{"formula": "orthorhombic lanthanum indate", "sg": "Imma, no. 74", "xc": "hybrid DFT (HSE06)", "ρ_calc [g/cm3]": 7.110, "mean NN distance [Å]": 2.189, "lattice parameter a [Å]": 5.813, "b lattice parameter [Å]": 8.377, "length of lattice vector c [Å]": 5.788, "average of the 6 shortest interatomic distances from the In site [Å]": 2.161}
{"formula": "Cd2ZnS2Te", "sg": "P3m1", "xc": "Stillinger-Weber (force field)", "K0 [GPa]": 68}
{"formula": "hexagonal SrAgSb", "sg": "P6̄m2, no. 187", "measured": "SrAgSb (P63/mmc): Debye temperature = 243 K (polycrystal, from elastic constants, from room-temperature ultrasonic sound velocities)", "xc": "DFT (PBEsol)", "Debye temperature derived from elastic moduli [K]": 222.9}
{"formula": "hexagonal Ru₃Sb", "sg": "P6₃/mmc, no. 194", "xc": "MS-B86bl", "mean atomic volume [Å^3/atom]": 15.0}
{"formula": "LaMnFeSn2", "sg": "I-4m2", "xc": "MS1", "remark": "not the ground state; doubtful: it includes the strain energy of another functional's geometry", "formation energy from the elements [eV/atom]": -0.36}
{"formula": "orthorhombic LiGaSeS", "sg": "I2₁2₁2₁, no. 24", "xc": "rev-vdW-DF2", "mh* (harmonic average over directions) [m₀]": 0.516, "alloy formation enthalpy from the I4̄2d parent compounds LiGaS₂ and LiGaSe₂ [meV atom⁻¹]": 4.626}
{"formula": "La2Ag3NiAl2", "sg": "P3m1", "xc": "WC", "theoretical band gap Eg [eV]": 0.00}
{"formula": "monoclinic Tl₂Ti₂O₇", "sg": "C2/m, no. 12", "xc": "SevenNet-0 (machine-learned potential)", "K0 [GPa]": 91}